Simulation summary

## Ga2AgLa [No. 63], NM calculation
r2SCAN+rVV10 results
average volume per atom: 22.0 Å³/atom

## Li2Si2O5 [No. 81]
r2SCAN results
average volume per atom: 11.8 Å³/atom
measured: Li2Si2O5 (Ccc2): volume = 11.23 Å³/atom (293 K, diffraction)

## WZnLi2O5 [No. 129]
r2SCAN results
average volume per atom: 11.4 Å³/atom

## OsCr3O8 [No. 12]
r2SCAN results
average volume per atom: 9.9 Å³/atom

## Ag2KPS4 [No. 121]
PBE results
average volume per atom: 23.5 Å³/atom
measured: volume = 22.56 Å³/atom (diffraction)

## SnSi4Se2S4 [No. 119]
r2SCAN results
average volume per atom: 28.9 Å³/atom

## AcSI [No. 62]
r2SCAN results
average volume per atom: 31.9 Å³/atom

## KClO4 [No. 121]
PBE results
average volume per atom: 18.4 Å³/atom
measured: KClO4 (Pnma): volume = 14.80 Å³/atom (120 K, diffraction)

## K2AgF4 [Cmce]
r2SCAN results
average volume per atom: 17.9 Å³/atom
measured: volume = 17.95 Å³/atom (200 K, diffraction)

## Au2Li3As2 [No. 166]
r2SCAN results
average volume per atom: 18.2 Å³/atom

## NbKO2 [No. 166]
r2SCAN results
average volume per atom: 12.7 Å³/atom

## HfPtBe [Pnma]
r2SCAN results
average volume per atom: 14.8 Å³/atom